Computed values

HSE06 gives AgCuCoSn in Pmmm a volume of 14.9 Å³/atom. PBEsol gives scheelite-type BaMoO₄ in I4₁/a a volume of 16.5 Å³/atom. In the lab, it shows a volume of 16.67 Å³/atom (298 K, diffraction). r2SCAN predicts that HfZrCu2SnSiP2 in P-4m2 (2 + 2 superlattice) has a volume of 16.2 Å³/atom. HSE06 gives AgAuCu2Co2Sn2 in Pmmm (1 + 1 superlattice) a volume of 14.9 Å³/atom. PET-MAD-S 1.6 (machine-learned potential) predicts that chalcopyrite CuAlTe₂ has a volume of 27.4 Å³/atom. HSE06+D3 gives In₂SeSH₂ in P1 ((1+1) SL) a volume of 23.9 Å³/atom. HSE06 gives Ta₂Nb₂C₃ in R3m ((4+4) SL) a volume of 12.2 Å³/atom. PBEsol predicts that wurtzite InP has a volume of 25.4 Å³/atom. In the lab, InP (F-43m) shows a volume of 25.41 Å³/atom (diffraction). WC gives Rb2Pb2AsBi in P3m1 a volume of 38.2 Å³/atom. PET-OMat-S (machine-learned potential) gives LaCoPt in Imma a volume of 21.2 Å³/atom. r2SCAN gives TaTiIr₂Rh₂Zn₂ in P4̄m2 ((2+2) SL) a volume of 14.4 Å³/atom. r2SCAN gives HfZrCu₂Ga₂ in P6̄m2 ((2+2) SL) a volume of 16.2 Å³/atom. TPSS predicts that MgTaAu₂ in P4/mmm has a volume of 17.4 Å³/atom. r2SCAN gives TaRh in Pmma a volume of 15.7 Å³/atom. PET-MAD-S 1.6 (machine-learned potential) gives TaNbWAl in P4mm ((1+1) SL) a volume of 16.8 Å³/atom. PET-OMat-S+D3(BJ) (machine-learned potential) predicts that RbK2Cu3P2 in R-3m has a volume of 22.6 Å³/atom. r2SCAN gives Ti₂HfTaC₂N₂ in Cm ((1+1) SL) a volume of 10.7 Å³/atom. PET-OMat-S (machine-learned potential) predicts that TaNbB3 in C2/m (2 + 2 superlattice) has a volume of 10.1 Å³/atom. MACE-MPA-0 (machine-learned potential) gives PdPt₂NiSi₂ in P3m1 a volume of 14.5 Å³/atom. r2SCAN predicts that IrGe in Pnma has a volume of 15.7 Å³/atom. Measurements on IrGe (Pnma) find a volume of 15.37 Å³/atom (diffraction). HSE06 predicts that Mg3ZnSeSTe2 in Pmm2 (1 + 1 superlattice) has a volume of 27.9 Å³/atom. r2SCAN gives Mg₂YSiGe in Cmmm ((1+1) SL) a volume of 20.5 Å³/atom. MACE-MPA-0 (machine-learned potential) predicts that Ti3Zn in Pm-3m has a volume of 16.2 Å³/atom. PBEsol gives Mn₂B in I4/mcm a volume of 8.5 Å³/atom. Measurements on Mn2B (I4/mcm) find a volume of 9.29 Å³/atom (diffraction). PBEsol predicts that B19 TiAu in Pmma has a volume of 16.2 Å³/atom. Experimentally, TiAu (Pm-3m) has a volume of 17.23 Å³/atom (diffraction). PBEsol predicts that HfV₂MoN₂ in Imm2 has a volume of 11.7 Å³/atom. r2SCAN+SOC predicts that CaMgLa2Ga8 in P-4m2 (1 + 1 superlattice) has a volume of 20.9 Å³/atom. HSE06 gives wurtzite GaAs a volume of 22.9 Å³/atom. When GaAs (F-43m) is measured, the volume is 22.59 Å³/atom (diffraction). PET-OMAD-S (machine-learned potential) predicts that AlSb in P6₃/mmc has a volume of 23.1 Å³/atom. Measurements on AlSb (F-43m) find a volume of 28.86 Å³/atom (diffraction). PBEsol predicts that CuNi in P-6m2 (1 + 1 superlattice) has a volume of 10.8 Å³/atom. PBEsol gives Zn₂In₂As₂SeS in Pm ((1+1) SL) a volume of 24.7 Å³/atom. PET-OMat-S (machine-learned potential) gives Sc₂HfTl in P4/mmm a volume of 23.3 Å³/atom.